Computed values

TiFe [Pm-3m] by BEEF-vdW, with its ensemble's spread -> heat of formation -0.4 eV/atom; vs lab value: formation enthalpy = -45 kJ/mol (at 298 K, by solution calorimetry)